Calculated properties

1. RuCu2Al2 (Cm): r2SCAN+rVV10+SOC cell volume per atom 13 Å3/atom
2. 3R-WSe2 (R3m), -0.5% biaxial strain in the (0001) plane: optB88-vdW cell volume per atom 21 Å3/atom [measured: unstrained WSe2 (P63/mmc): volume 20.26 Å³/atom (diffraction)]
3. CuAuCdGeS3Te (P1): DFT-PBEsol cell volume per atom 22 Å3/atom
4. Sr2Ag (Pnnm), under 4 GPa pressure: PET-OMat-S (machine-learned potential) cell volume per atom 37 Å3/atom
5. NaICl2 (C2/c), +2% biaxial strain in the (001) plane: MS-B86bl cell volume per atom 36 Å3/atom
6. InB3Sb2As2 (Amm2), -4.5% biaxial strain parallel to (001): MACE-MPA-0 (machine-learned potential) cell volume per atom 19 Å3/atom
7. MnRh2Ga (Fm-3m), -0.75% uniaxial strain along [001]: r2SCAN+rVV10 cell volume per atom 13 Å3/atom
8. TiNbWAl (P4mm): DFT-r2SCAN cell volume per atom 16 Å3/atom
9. C2HgN2Te2 (P21/c): BEEF-vdW cell volume per atom 30 Å3/atom
10. Cs2HgPo2 (C2/m), uniaxially strained by +1.5% along [001]: DFT-PBEsol cell volume per atom 51 Å3/atom
11. Zr2Ge (I4/mcm): MACE-MPA-0 (machine-learned potential) cell volume per atom 20 Å3/atom
12. CaMg5P4 (P-3m1): DFT-PBEsol cell volume per atom 20 Å3/atom
13. Ba2ZnSeO6 (Fm-3m), -1.2% biaxial strain in the (001) plane: DFT-r2SCAN cell volume per atom 13 Å3/atom
14. TiCo3 (R-3m): DFT-r2SCAN (remark: doubtful) cell volume per atom 12 Å3/atom [measured: TiCo3 (Pm-3m): volume 11.80 Å³/atom (diffraction)]
15. Nb4CN (Cmmm): DFT-PBEsol cell volume per atom 14 Å3/atom
16. MgHfPt2 (Fm-3m): DFT-PBEsol cell volume per atom 17 Å3/atom
17. CuMg3Zn2 (Amm2): vdW-DF3-opt2 cell volume per atom 17 Å3/atom
18. KAg2Cu3P2 (R-3m): DFT-r2SCAN cell volume per atom 19 Å3/atom
19. ScPtAgIn (F-43m): DFT-HSE06 cell volume per atom 18 Å3/atom
20. RaPbSe2 (R-3m): HISS cell volume per atom 34 Å3/atom
21. GaBr2Cl (P1): rVV10 cell volume per atom 27 Å3/atom
22. Sc7InO12 (Pm): DFT-PBEsol cell volume per atom 10 Å3/atom
23. PtSi2 (Pnnm): PET-MAD-S 1.6 (machine-learned potential) cell volume per atom 16 Å3/atom
24. TaNb2CN2 (Amm2): PET-OMat-S (machine-learned potential) cell volume per atom 11 Å3/atom
25. aluminum (Al): DFT-PBEsol cell volume per atom 16 Å3/atom [measured: volume 16.41 Å³/atom (diffraction)]
26. silicon carbide (SiC) (P4_2/mnm): WC cell volume per atom 11 Å3/atom [measured: SiC (R3m): volume 10.33 Å³/atom (diffraction)]
27. Sr4Sb2O (I4mm), uniaxially strained by -2% along [001]: SevenNet-0+D3(BJ) (machine-learned potential) cell volume per atom 29 Å3/atom
28. ZnN (F-43m): DFT (LDA) cell volume per atom 11 Å3/atom
29. La2AgSi (Fm-3m): optB88-vdW cell volume per atom 27 Å3/atom
30. TiSnPtSe6 (P312): r2SCAN+rVV10 cell volume per atom 24 Å3/atom
31. Be4IrIn (F-43m): DFT-r2SCAN cell volume per atom 11 Å3/atom
32. FePtO3 (R-3): DFT-PBEsol (remark: not the ground state) cell volume per atom 11 Å3/atom